KAg2PSe4 (I222); DFT-PBEsol; volume 25.1 Å³/atom
Ti8NiCu3 (P4/mmm); PET-OMat-S (machine-learned potential); volume 15.2 Å³/atom
ordered Ba0.5Sr0.5ZrO3 (Pmma), 67% unlike-species pairs, Pmma ordering; MACE-MPA-0 (machine-learned potential); volume 14.9 Å³/atom
C16H8Se3 (P212121); r²SCAN+rVV10; formation energy 0.11 eV/atom
ordered Ba0.5Sr0.5HBr2 (P1), 50% unlike-species pairs, P1 ordering; PBE0; calculated band gap 6.39 eV
Li2Sc2SiS6 (Cc); DFT-HSE06; calculated smallest direct gap 3.771 eV; shear modulus (Hill average) 14.32 GPa; Young's modulus (Hill average) 36.18 GPa; Poisson's ratio (Hill average) 0.264; longitudinal speed of sound in a polycrystal 4.465 km/s; transverse speed of sound in a polycrystal 2.530 km/s
Sr2AgBi (P4/mmm), input structure: variant 1 in space group P4/mmm; DFT-PBEsol; volume 31.2 Å³/atom
Mo2ZnO4 (Fd-3m), uniaxial [110] strain of +1.5%; DFT-r2SCAN; calculated band gap 0.00 eV
Mg2Zn3Se5 (Imm2); DFT-HSE06; calculated band gap 2.77 eV
Sr2YO3F (P4/nmm); DFT-r2SCAN; volume 17.1 Å³/atom
CrCo3 (I4/mmm); DFT-r2SCAN; magnetic moment 1.25 μB/atom
MgSiSe3 (C2/c); DFT-HSE06; calculated band gap 2.32 eV
PtAl4Sn (P4/mmm); BEEF-vdW; lowest optical phonon at the zone centre (negative if imaginary) 71.75 cm⁻¹
ordered Cd0.75Zn0.25S (R-3m), under 12 GPa pressure; SCAN; calculated smallest direct gap 0.497 eV
CsMg2Zn2As3 (Pmmm); DFT-PBEsol; electron effective mass 0.13 m_e
ordered In0.75Ga0.25As0.5Sb0.5 (Pmm2), ε_biax = -1.5% in the (001) plane; GAM; energy relative to the unstrained cell 3.084 meV/atom; mean in-plane stress, positive in tension -0.974 GPa
octahydridosilsesquioxane (Si2O3H2); r²SCAN+D3(BJ); median energy of the optical transitions 12.35 eV
Cs5AuO2Te (P4/mmm), uniaxial [001] strain of -0.75%; DFT-HSE06; calculated smallest direct gap 2.237 eV; median energy of the optical transitions 6.974 eV; energy relative to the unstrained cell 0.235 meV/atom; uniaxial stress, positive in tension -0.240 GPa
PtTi (Pnma); rVV10 (remark: doubtful: it includes the strain energy of another functional's geometry); formation energy -0.84 eV/atom
LiCu2F6 (P321); SevenNet-0 (machine-learned potential); formation energy -1.73 eV/atom
H8NC3Cl (P21/c), +2.4% uniaxial strain along [010]; DFT-r2SCAN; volume 9.6 Å³/atom [measured: unstrained H8NC3Cl (P21/c): volume 9.43 Å³/atom (293 K, diffraction)]
ordered AgZnAl0.5Ga0.5Se3 (P1), uniaxial [010] strain of -1.5%; r²SCAN+D3(BJ); electron effective mass 0.13 m_e
Si2HCl5 (P21/c); rVV10 (remark: doubtful); electron effective mass 2.00 m_e
Rb2CsRuF6 (Fm-3m); DFT-r2SCAN; magnetic moment 0.10 μB/atom